Calculated properties

Crystal	Symmetry	Theory	Theoretical bandgap energy [eV]	expt.
cobalt iron fluoride (CoFeF6)	P-1	GW (G0W0@r²SCAN)	2.77	-
strontium palladium germanide (SrPd2Ge2)	I4/mmm	r2SCAN	0.00	band gap 0 eV (a metal, no gap)
Sr3Te2S	P-3m1	HSE06	2.40	-
MgNbRh2	Fm-3m	r2SCAN	0.00	-